Simulation summary

formula; space group; system; method; remark; result; observed
WSn2S4Se2; P-1; ordered P-1 structure; r2SCAN+rVV10; -; "N(E) within ~0.4 eV of E_F 0.176 states/eV per atom; total-energy difference E − E(ordered C2/m) -70.33 meV atom⁻¹"; -
Hg3ZnSe3Te; Pm; -; GGA-PBEsol; -; E_form -0.27 eV per atom; -
tetragonal germania; -; -; GGA-PBEsol; -; mean atomic volume 9.4 Å^3/atom; volume = 9.22 Å³/atom (diffraction)
cubic perovskite strontium ferrate(IV); Pm-3m; -; BEEF-vdW; -; mean atomic volume 11.6 Å^3/atom; -
FeCo2Al; P4/mmm; constrained to the FeCo2Sn lattice; rMS-RPBEl; -; net magnetic moment μ 1.26 μB/atom; unstrained FeCo2Al (Heusler, Fm-3m): saturation moment per atom = 1.3 μB (polycrystal, 4.2 K, SQUID magnetometry)
PbB2O3F2; P31m; -; r2SCAN+rVV10; -; E_form -2.66 eV per atom; -
Zr2Ta2CN3; Imm2; -; GGA-PBEsol; -; calculated E_g 0.00 eV; -
chalcopyrite ZGP; I-42d; biaxially strained by -0.5% in the (110) plane; HSE; -; electron effective mass 0.33 mₑ; -
HfZrGe2O8; Pm; -; r²SCAN; doubtful; electron effective mass 0.83 mₑ; -
Mg2Hg2S3Te; Pmmm; -; HSE; -; N(E) within ~0.2 eV of E_F 0.089 states/eV per atom; -
SrCaTiO4; Cmcm; -; PBEsol+U; doubtful; reciprocal of the direction-averaged inverse hole effective mass 1.353 mₑ; -
RuIrCo; P3m1; pressurized to 12 GPa; LDA; -; mean atomic volume 12.1 Å^3/atom; -